EuCrO4 (I41/amd): theory against experiment

Volume: calculated: MACE-MPA-0 (machine-learned potential) 14.96 Å³/atom; SevenNet-0 (machine-learned potential) 15 Å³/atom; r2SCAN meta-GGA 14.26 Å³/atom; DFT (PBEsol) 13.97 Å³/atom | expt.: 13.76 Å³/atom (diffraction)
Lattice constant c: calculated: DFT (PBEsol) 6.303 Å | expt.: 6.33 Å (diffraction)
Lattice constant a: calculated: DFT (PBEsol) 7.293 Å | expt.: 7.223 Å (diffraction)